Computed values

tetragonal Mo5Si3 by r2SCAN+rVV10 => formation energy -0.4 eV atom⁻¹; vs experiment: formation enthalpy -305.6 kJ/mol (298 K, direct synthesis calorimetry)
rhombohedral PrGaO3 (R-3c, rhombohedral), (10-14) slab by r²SCAN (remark: 4f levels left out) => ionization potential 6.5 eV
cubic CuCoMn4S8 (F-43m, cubic) by r²SCAN (remark: without scattering by electrons or spins; metallic, and in good metals electrons carry most of the heat; the lattice part leaves out scattering by electrons, so may be too high) => r2SCAN phonon thermal conductivity in the a direction at room temperature from Boltzmann transport theory 9.13 W/m·K, κ_lat,b (300 K, BTE, r2SCAN) 9.13 W/m·K, κ_L,c(300 K) from DFT (r2SCAN) + phonon BTE 9.13 W/m·K, lattice contribution to the thermal conductivity at room temperature (directional average, single isotope per element, r2SCAN + BTE) 9.15 W/m·K, LTC in the direction of easiest heat flow at room temperature from the phonon Boltzmann equation at the r2SCAN level 9.13 W/m·K
orthorhombic Nb7Mo5 (Cmmm, orthorhombic) by r²SCAN => principal plasma energy ratio ħω_p,mid/ħω_p,max 0.96, solar absorptivity of a planar surface 32 %, daylight transmittance at a film thickness of 10 nm 15 %, localized surface plasmon resonance quality factor −ε_1/ε_2 at 633 nm 0.12, R(633 nm) 60 %, ΔR between polarizations at 633 nm 1 points